According to r2SCAN+D3(BJ), kesterite copper zinc germanium sulfide (space group I-4, tetragonal) has a m_e* of 0.19 m0.
At the DFT (r2SCAN) level, MgTiBr6 (space group R-3, rhombohedral) (remark: doubtful) shows a m_e* of 2.35 m0.
At the DFT (r2SCAN) level, AgCd2GaS4 (space group Pmn21) (-1.2% uniaxial strain along [001]) shows a m_e* of 0.17 m0.
At the vdW-DF3-opt1 level, hexagonal diamond Si (space group P63/mmc) (+1.5% shear strain between [11-20] and [0001]) (remark: doubtful) shows a m_e* of 0.27 m0. When unstrained Si (Fd-3m) is measured, the electron mass is 0.26 mₑ (a conductivity mass).
According to DFT (LDA), cadmium pyroarsenate (space group P-1, triclinic) (using the Mg2As2O7 cell parameters) has a m_e* of 0.31 m0.
At the DFT (PBEsol) level, potassium hexafluoroplatinate(IV) (space group P-3m1, trigonal) (remark: doubtful) shows a m_e* of 3.03 m0.
According to rev-vdW-DF2, selenium (space group Pnnm, orthorhombic) has a m_e* of 0.35 m0.
According to DFT (LDA), Ga4AlBP6 (space group P3m1, trigonal) has a m_e* of 0.25 m0.